First-principles data

MgYbGa4 (space group P-6m2), (11-20) surface, 10.9 Å film / HSE12s (remark: doubtful: it includes the strain energy of another functional's geometry) / surface energy: 0.94 J/m2
CuNi5Ge2 (space group Pbam), neutral copper vacancy, 32-atom cell / r2SCAN / mean outward shift of the defect site's first shell of neighbours: -0.041 Å / largest shift of a host atom: 0.065 Å
Rh2AgSe4 (space group I41/amd), neutral Rh-on-Ag antisite, 28-atom cell / r2SCAN / mean outward shift of the defect site's first shell of neighbours: -0.140 Å / largest shift of a host atom: 0.146 Å
WPt2Ge3 (space group Pmc21), (110) surface, 10.1 Å film / r2SCAN / density of states within about 0.2 eV of the Fermi level: 0.373 states/eV per atom
(110) Nb5C2 surface (space group C2/c), 10.0 Å film / vdW-DF-cx / work function: 3.55 eV
(100) Sn3Si6C surface (space group Imm2), 7.8 Å film / PBEsol / work function: 4.40 eV
PtTi2S4Se2 (space group Cm) / r2SCAN+D3(BJ) / formation energy: -1.11 eV/atom
LiMgN (space group F-43m), (110) surface, 7.0 Å film / GW (G0W0 from r2SCAN) / calculated smallest direct gap: 2.898 eV [lab value: bulk LiMgN (alloy, Fm-3m): band gap = 3.3 eV]
Sc8N5 (space group R-3m) / r2SCAN+rVV10 / density of states within about 0.4 eV of the Fermi level: 0.418 states/eV per atom
SnIrLu (space group P-62m) / HSE06 / calculated band gap: 0.00 eV
(110) Pt4Fe surface (space group I4/m), 13.0 Å film / PBEsol+DMFT / largest lasting moment of a d shell in the paramagnet: 2.895 μB / largest instantaneous moment of a d shell: 3.039 μB
orthorhombic dicadmium stannate, lithium on the cadmium site, 1 in 8 / r2SCAN / largest spin moment on one atom: 0.186 μB
Ni2Mg5Sr (space group C2/m) / SCAN+rVV10 / density of states within about 0.4 eV of the Fermi level: 0.532 states/eV per atom
Sn2PdAu3In3 (space group P3m1), neutral indium vacancy (6-fold site), 36-atom cell / vdW-DF-C09 / density of states within about 0.4 eV of the Fermi level: 0.382 states/eV per atom
(101) PtRh2Sc3 surface (space group P4/mmm), 9.1 Å film / SevenNet-0 (machine-learned potential) / surface energy: 1.65 J/m2
HfAg3NaS4 (space group P-43m), mercury on the sodium site, 1 in 4 / MGGAC / net spin moment of the cell: 0.997 μB / largest spin moment on one atom: 0.388 μB